{"formula": "Ge-I", "lab value": "volume = 22.64 Å³/atom (298 K, diffraction)", "xc": "Tersoff (force field)", "volume [Å³ per atom]": 22.6}
{"formula": "monoclinic Nb2W4IrPt", "sg": "Pm, No. 6", "xc": "PW91", "calculated band gap [eV]": 0.00}